First-principles data

| compound | symmetry | case | method | remark | top optical phonon [cm-1] | observed |
|---|---|---|---|---|---|---|
| In₂Ni₉Nb | P4/mmm | - | PET-OMat-S (machine-learned potential) | without LO-TO splitting | 262 | - |
| NaCl-type cadmium sulfide | - | - | DFT (PBEsol) | without LO-TO splitting | 147 | CdS (F-43m): highest zone-centre phonon 246 cm⁻¹ (film, 4.1 nm, 100 K, in situ resonant Raman) |
| HfZrO₄ (HZO) | P-4m2 | - | DFT (PBE) | without LO-TO splitting | 640 | - |
| InSc₇N₈ | P2/m | - | PET-OMat-S+D3(BJ) (machine-learned potential) | without LO-TO splitting | 652 | - |
| In₂SrAs₂ | P6₃/mmc | -3.6% axial strain along [11-20] at fixed cross-section | DFT (r2SCAN) | without LO-TO splitting | 219 | - |
| ZnHgS₂ | P3m1 | 2 GPa | Stillinger-Weber (force field) | without LO-TO splitting | 462 | - |
| ScGaO3 | R32 | - | DFT (PBEsol) | without LO-TO splitting | 645 | - |
| CdI2-type palladium ditelluride | - | 8 GPa | TPSS | without LO-TO splitting | 197 | - |
| rutile tin dioxide | - | (110) plane strained biaxially by -1.2% | DFT (PBEsol) | without LO-TO splitting | 759 | unstrained SnO2 (rutile, P42/mnm): highest zone-centre phonon 777 cm⁻¹ (single crystal, B2g mode) |
| HfGeO₄ (hafnium germanate) | P-42₁m | - | DFT (r2SCAN) | without LO-TO splitting | 828 | - |
| C15 ScAl2 | Fd-3m | +4.5% biaxial strain in the (001) plane, other dimensions held | DFT (PBEsol) | without LO-TO splitting | 412 | - |
| TiAl2 | Cmmm | +2% uniaxial strain along [010], other dimensions held | EAM (force field) | without LO-TO splitting | 384 | - |
| OsTaLi₂Se₆ | R3 | - | MACE-MPA-0 (machine-learned potential) | without LO-TO splitting | 309 | - |
| Na4CdTl3 | P-4m2 | - | PET-OMAD-S (machine-learned potential) | without LO-TO splitting | 177 | - |
| TaNb3N4 | P3m1 | - | PET-OMAD-S (machine-learned potential) | without LO-TO splitting | 581 | - |
| In₆Se | R-3m | - | MACE-MPA-0 (machine-learned potential) | without LO-TO splitting | 177 | - |
| β-AuTi₃ | Pm-3n | - | PET-MAD-S 1.6 (machine-learned potential) | without LO-TO splitting | 299 | - |
| rhombohedral antimony | R-3m | under biaxial strain of +2% in the (0001) plane, other dimensions fixed | SevenNet-0 (machine-learned potential) | without LO-TO splitting | 131 | unstrained Sb (R-3m): highest zone-centre phonon 150.8 cm⁻¹ (single crystal, 290 K, femtosecond pump-probe reflectivity) |
| NbPtTe4 | P2/m | - | PBE+D3(BJ) | without LO-TO splitting | 213 | - |
| Hf₂CaBaO₆ | Fm-3m | - | DFT (PBEsol) | without LO-TO splitting | 857 | - |
| anatase hafnium oxide | I4₁/amd | - | DFT (PBEsol) | without LO-TO splitting | 659 | HfO2 (P21/c): highest zone-centre phonon 773 cm⁻¹ (Raman scattering) |
| CoNi₂Mn | P3m1 | - | MEAM (force field) | without LO-TO splitting | 285 | - |
| vacancy-ordered double perovskite rubidium hexachlorotellurate | Fm-3m | - | DFT (r2SCAN) | without LO-TO splitting | 292 | highest zone-centre phonon 300 cm⁻¹ (powder, Raman) |
| TiZrS₂Se₂ | P3m1 | (0001) plane strained biaxially by -4.5% | MACE-MPA-0+D3(BJ) (machine-learned potential) | without LO-TO splitting | 350 | - |
| GaN | P63/mmc | - | DFT (PBEsol) | without LO-TO splitting | 595 | GaN (F-43m): highest zone-centre phonon 552 cm⁻¹ |
| wurtzite indium antimonide | - | +0.75% strain applied along the [1-100] axis | PET-OMAD-S (machine-learned potential) | without LO-TO splitting | 173 | unstrained InSb (F-43m): highest zone-centre phonon 179.5 cm⁻¹ (300 K, THz-TDS and far-FTIR reflectivity) |
| Th2Zn | I4/mcm | - | DFT (r2SCAN) | without LO-TO splitting | 155 | - |
| Zr₄CP₄ | I4/mmm | under biaxial strain of +1.5% in the (001) plane, other dimensions fixed | DFT (PBEsol) | without LO-TO splitting | 390 | - |
| Be3Mn | Pm-3m | - | DFT (PBEsol) | without LO-TO splitting | 594 | - |
| SiGe | P3m1 | 4 GPa | rev-vdW-DF2 | without LO-TO splitting | 502 | Si0.5Ge0.5 (diamond-type random alloy, Fd-3m): highest zone-centre phonon 490 cm⁻¹ (film, 300 K, Raman scattering) |
| Hg₄CdTe₅ | I-4m2 | - | DFT (PBE) | without LO-TO splitting | 137 | Hg0.8Cd0.2Te (alloy, F-43m): highest zone-centre phonon 153.7 cm⁻¹ (film, 30 K, far-infrared reflectivity) |
| NbTaN₂ | P-6m2 | under biaxial strain of +3% in the (11-20) plane, other dimensions fixed | DFT (PBE) | without LO-TO splitting | 570 | - |